Simulation summary

- Hg2CdTe3 (Cc): r2SCAN+rVV10 volume 34.7 Å^3/atom
- HgGaSbTe (R3m): Boltzmann equation in r2SCAN+rVV10 (remark: without scattering by electrons) lattice thermal conductivity anisotropy ratio κ_max/κ_min at 300 K (BTE, r2SCAN) 1.86, smallest principal value of the lattice thermal conductivity tensor at 300 K from the Boltzmann transport equation with r²SCAN 1.15 W/mK, κ_l,avg (300 K, phonon BTE, r2SCAN) 1.81 W/mK
- Th4OsBi3 (P2/c), (010) facet: r2SCAN+rVV10 WF 3.93 eV
- HfZr2Co9 (R-3m), (0001) surface: r2SCAN WF 3.21 eV
- Pt2AgGa (P4/mmm), wavelength: 633, thickness: 10: r2SCAN lowest plasma energy ħω_p over all polarisations 6.54 eV, ω_p,mid/ω_p,max (principal values) 0.86, reflectivity at 633 nm 63 %, negative of the ratio of the real to the imaginary part of the permittivity at 633 nm 0.41, color coordinate L* 82, a* value 0.00
- AgCu2SbTe4 (I-42m): HSEsol total magnetic moment per atom 0.00 μ_B/atom
- ordered ZnTe0.5Se0.5 (P-4m2), temperature: 300, bands: hse06, carriers: electrons, doping: 19: strained cells' levels (r2SCAN, without spin-orbit coupling) conduction-band deformation potential 5.1 eV
- Zn3BeTe4 (I-42m), temperature: 300: r2SCAN+rVV10 max. principal κ_L (300 K, BTE, r2SCAN) 16.14 W/mK, Tr(κ_L)/3 of the isotopically pure material at 300 K (BTE, r2SCAN functional) 16.50 W/mK, Γ_4ph/Γ_total of heat-carrying phonons at 300 K (r2SCAN, BTE) 14.3 %, phonon mean free path at 50% cumulative lattice thermal conductivity at 300 K (BTE, r2SCAN) 341.7 nm, lattice thermal conductivity along the a axis at 300 K from the Boltzmann transport equation with r2SCAN 16.14 W/mK, κ_L along b at 300 K (r2SCAN, phonon BTE) 16.14 W/mK
- Mg2TiN2 (P-3m1): isotropic Eliashberg theory in r2SCAN isotropic Eliashberg T_c 0.3 K
- SiNCl (Pca2_1): HSE06 theoretical min. direct gap 6.88 eV
- Ti5O2 (C2/m): r2SCAN+rVV10 ω_p,mid/ω_p,max (principal values) 0.65, planar-surface α_s 45 %, T_vis (daylight, 10 nm thick film) 22 %, negative of the ratio of the real to the imaginary part of the permittivity at 633 nm 0.00, reflectivity at 633 nm 54 %, 633 nm reflectivity contrast between light polarizations 2 points
- YMn4In4Al4 (I4/mmm), (111) facet: r2SCAN surface energy 1.13 J m-2
- Sc5Sb4Te (Immm): Ziman's formula (on r2SCAN's electron-phonon coupling, with PBEsol's spin-orbit correction) temperature coefficient of the phonon-limited resistivity at 300 K (r2SCAN, with any spin-orbit correction) 0.370 % per K
- Ag2AlBS4 (I-4): r2SCAN volume 18.6 Å^3/atom
- CaCrO4 (I41/amd): HSE06 volume 13.7 Å^3/atom; vs experiment: volume 13.89 Å³/atom (diffraction)
- TiCo6Ge6 (P6/mmm): r2SCAN theoretical density 8.50 g/cc, energy relative to competing phases 76 meV atom⁻¹, cohesive energy (E_coh) 4.48 eV/atom, total DOS at the Fermi energy 0.40 per eV per atom
- SrPbO2 (C2/c): r2SCAN0 theoretical min. direct gap 3.24 eV, theoretical energy gap including spin-orbit interaction 3.18 eV, theoretical density 7.72 g/cc, energy relative to competing phases 39 meV atom⁻¹
- GdSnTe (P4/nmm): r2SCAN rigidity modulus 34 GPa, Young's modulus 85 GPa
- Nd2O2(O2) (C2/m): HSE06 (remark: 4f levels left out) theoretical min. direct gap 5.49 eV, theoretical energy gap including spin-orbit interaction 5.27 eV
- CdAl4O7 (C2/c): r2SCAN (remark: without LO-TO splitting) highest optical phonon frequency at Γ 926 cm-1
- DyMoC2 (Pnma): r2SCAN relative spread of the superconducting gap over the Fermi surface (r2SCAN, with any SOC correction) 33 %, London magnetic penetration depth of the defect-free crystal (r2SCAN plus any SOC correction) 75 nm, r2SCAN superconducting coherence length in the clean limit, including any spin-orbit correction 133 nm, product λ⟨ω²⟩ of EPC constant and mean square phonon frequency in r2SCAN, with any SOC correction 1094 meV², α²F-weighted log-average phonon energy from r2SCAN, including any correction for SOC 33.5 meV
- AgHg2AlSe4 (I-42m): AMSET (on HSE06's bands) μ_n (photodiode) 328.7 cm²/Vs, μ_p in the photodiode 9.7 cm²/Vs
- Pb4As3 (R-3m): rev-vdW-DF2 E_form -0.02 eV/atom
- CaMnO2 (R-3m): HSE06 theoretical min. direct gap 4.17 eV
- Cs2Li2GeO4 (P-1): r2SCAN, Reuss's bound at 300 K bulk modulus (Reuss bound) at 300 K calculated with r²SCAN 31.5 GPa
- Ni34Ti3O40 (I4/mmm): r2SCAN+U total magnetic moment per atom 0.00 μ_B/atom
- magnesium orthotellurate (Mg3TeO6) (R-3): r2SCAN with the gap of HSE06, with independent particles optical constant k of the film at 532 nm 0.00, Re(ñ) of the film at 532 nm 1.76
- EuRu2CP (Cmcm): r2SCAN theoretical density 8.78 g/cc, energy relative to competing phases -3 meV atom⁻¹, cohesive energy (E_coh) 5.78 eV/atom, total DOS at the Fermi energy 0.72 per eV per atom
- ScAlCO (P6_3mc): PBEsol, with HSE06's band energies acoustic phonon contribution to electron resistivity (to the nearest 5%) 10 %, τ_m (electrons) 34 fs, μ_n from full matrix elements, maximum over axes 130 cm²/Vs, absolute value of the Seebeck coefficient S at n = 10¹⁸ cm⁻³ (n-type, same model) 510 μV/K, HSE06 electron DOS effective mass 1.84 m_0, μ_e ⊥ c (tetragonal, trigonal or hexagonal) 130 cm²/Vs
- FeAl3 (P42/mnm): HSE06 κ_L along a at 300 K (HSE06, BTE) 11.05 W/mK, κ_lat along the b axis at 300 K from the phonon Boltzmann equation in HSE06 11.05 W/mK, c-axis lattice thermal conductivity at 300 K from the Boltzmann transport equation with HSE06 8.94 W/mK, thermal-conductivity-weighted median phonon mean free path at 300 K from HSE06 BTE calculations 53.2 nm, average isotopically pure lattice thermal conductivity at 300 K (BTE, HSE06) 10.37 W/mK, relative contribution of four-phonon processes to the scattering of heat-carrying modes at 300 K, from the Boltzmann transport equation with HSE06 3.4 %; vs experiment: FeAl3 (C2/m): thermal conductivity 7.95 W/(m K) (thin reaction layer between steel and cast Al)
- Y3U2Ru4 (I4/mmm): r2SCAN theoretical VBM–CBM gap 0.00 eV
- Ti3Mo3B4 (Amm2): r2SCAN K_0 254 GPa